Simulation summary

PBEsol predicts that MoW₂O₉ [P3̄m1] has an energy of formation of -2.07 eV per atom.
WC predicts that Cu₅Ag₂Co [P3m1] has a net moment of 0.20 μB per atom.
As measured, unstrained SiC (R3m) has a volume of 10.35 Å³/atom (diffraction). Vashishta (force field) predicts that 4H-silicon carbide [P6₃mc] ((0001) plane strained biaxially by -3%) has a volume of 9.9 Å³ per atom.
SevenNet-0 (machine-learned potential) gives NiRu [R3̄m] ((0001) plane strained biaxially by -1%) a volume of 12.4 Å³ per atom.
HSE06@PBE gives ordered Cd₀.₈Zn₀.₂Se₀.₂S₀.₈ [Cm] (+2.4% uniaxial deformation along [010]) a calculated band gap of 2.01 eV.
SCAN predicts that MoW₂Si₆ [C2/m] ((001) plane strained biaxially by -4.5%) has a density of states within about 0.2 eV of the Fermi level of 0.095 states/eV per atom.
PBEsol gives Sn₁₁Ga [Cm] ((001) plane strained biaxially by -1.6%) (remark: doubtful) an energy relative to the unstrained cell of 3.609 meV/atom.
PBEsol gives ordered LaCl₁.₅Br₁.₅ [Pm] (under +1.8% shear between [010] and [001]) (remark: doubtful) a mean electron mass of 3.92 electron masses.
PBEsol gives a sheet of InSe (indium monoselenide) an ionization potential of 6.02 eV.
PBEsol predicts that ordered CaSiSe₁.₅Te₁.₅ [Cm] has a volume of 26.5 Å³ per atom.
PBE predicts that FeSe (iron selenide) [P6₃/mmc] (cell parameters taken from MnSe) has a net moment of 0.00 μB per atom.
In the lab, unstrained FeAsS (P21/c) shows a volume of 14.62 Å³/atom (diffraction). PET-OMat-S (machine-learned potential) predicts that FeAsS (iron arsenic sulfide) [P2₁/c] ((100) plane strained biaxially by -2%) has a volume of 14.0 Å³ per atom.
LDA gives HgSiN2 [P-6m2] an energy of formation of 0.60 eV per atom.
PBEsol predicts that Ni₅Fe₂ [R3̄m] ((112̄0) plane strained biaxially by +0.75%) has a density of states within about 0.2 eV of the Fermi level of 1.369 states/eV per atom, a spin polarisation near the Fermi level of -57.47 %, a largest spin moment on one atom of 2.384 μB, an energy relative to the unstrained cell of 1.368 meV/atom and a mean in-plane stress, positive in tension of 2.827 GPa.
PBE+D3(BJ) predicts that WTaS2Se2 [P-6m2] has a volume of 19.3 Å³ per atom.
PET-OMAD-S (machine-learned potential) predicts that ZnAgMg₂ [Fm3̄m] has a bulk modulus of 62 GPa.
PBEsol gives RuZrSi [P6̄2m] ((0001) biaxial strain, ε∥ = -3%, ε⊥ = 0) a density of states within about 0.2 eV of the Fermi level of 0.438 states/eV per atom.
As measured, Sb (R-3m) has a shear modulus of 20.4 GPa and a Young's modulus of 78 GPa (293 K). PET-OMAD-S (machine-learned potential) gives simple cubic antimony a shear modulus (Hill average) of 30.74 GPa, a Young's modulus (Hill average) of 79.12 GPa, an elastic constant C11 of 144.9 GPa, an elastic constant C12 of 20.36 GPa and an elastic constant C44 of 18.35 GPa.
PBE+D3(BJ) predicts that ordered AlSe₀.₅S₀.₅ [P6̄m2] has a static permittivity of 8.3.
revPBE+D3(BJ) predicts that MgSnN₂ (magnesium tin nitride) [R3m] (+3% uniaxial deformation along [0001]) (remark: without LO-TO splitting) has a top optical phonon of 649 cm⁻¹.
Experiment gives Se (P3121) a bulk modulus of 7.9 GPa (298 K, isothermal, crystalline). LDA predicts that Se (selenium) [P3₁21] has a bulk modulus of 39 GPa.
r2SCAN predicts that TiNiGeV [Pmn2₁] has an energy of formation of -0.34 eV per atom.
PBE+SOC gives Li2MgSn [Fm-3m] a density of states within about 0.2 eV of the Fermi level of 0.234 states/eV per atom and a mean Fermi velocity of 7.733 10⁵ m/s.
SevenNet-0 (machine-learned potential) gives HgSbTe₂ [P6̄m2] a lowest optical phonon at the zone centre (negative if imaginary) of -79.16 cm⁻¹.